compound & space group & system & measured & method & remark & average volume per atom [Å³ per atom] \\
\hline
BiScO3 & P3m1 & - & BiScO3 (C2): volume = 13.73 Å³/atom (diffraction) & LDA & - & 12.8 \\
rhombohedral ordered Ga$_{0.5}$Al$_{1.5}$O$_{3}$ & R32, #155 & - & - & MACE-MPA-0 (machine-learned potential) & - & 9.0 \\
orthorhombic TiSi$_{2}$O$_{6}$ & C222, #21 & at a pressure of 3 GPa & - & PBEsol & - & 15.3 \\
rock-salt NaBr & - & - & volume = 26.65 Å³/atom (305 K, diffraction) & PBEsol & - & 25.9 \\
tetragonal TaSbS$_{5}$ & I4mm, #107 & - & - & PBE & - & 37.6 \\
L12 Ni$_{3}$Fe & Pm-3m, #221 & biaxially strained by -4.5% in the (001) plane & unstrained Ni3Fe (Pm-3m): volume = 11.14 Å³/atom (diffraction) & PBE & - & 10.6 \\
tetragonal Si$_{3}$C & P-4m2, #115 & biaxially strained by +2.4% in the (001) plane & - & LDA & - & 14.8 \\
monoclinic ordered Si$_{0.5}$Ge$_{0.5}$ & C2/m, #12 & biaxially strained by -1.5% in the (100) plane & - & PET-OMat-S (machine-learned potential) & - & 21.5 \\
cubic Ba$_{2}$SrIrO$_{6}$ & Fm-3m, #225 & - & Ba2SrIrO6 (R-3m): volume = 15.63 Å³/atom (298 K, diffraction) & PBEsol & not the ground state & 15.4 \\
In2FeF4 & I4/mmm & - & - & r2SCAN & - & 16.7 \\
monoclinic ordered Al$_{0.5}$Ga$_{0.5}$VSe$_{4}$ & C2, #5 & biaxially strained by +1.5% in the (001) plane & - & PBEsol & - & 25.7 \\
trigonal Sr$_{2}$SiMnO$_{6}$ & P-3m1, #164 & - & - & CHGNet 0.3.0 (machine-learned potential) & not the ground state & 12.5 \\
hexagonal Mg$_{2}$Bi & P6/mmm, #191 & - & - & PET-OMat-S (machine-learned potential) & - & 26.3 \\
monoclinic ordered Cd$_{0.5}$Zn$_{0.5}$WO$_{4}$ & P2, #3 & -3% axial strain in the [010] direction & - & PET-OMat-S (machine-learned potential) & - & 12.3 \\
cubic NaTaO3 & Pm-3m & at 8 GPa & NaTaO3 (Pm-3m) at ambient pressure: volume = 12.15 Å³/atom (diffraction) & MACE-MPA-0 (machine-learned potential) & - & 12.2 \\
tetragonal Hf$_{3}$CrC$_{2}$N$_{2}$ & P4mm, #99 & biaxially strained by -1% in the (001) plane & - & PET-OMat-S (machine-learned potential) & - & 11.4 \\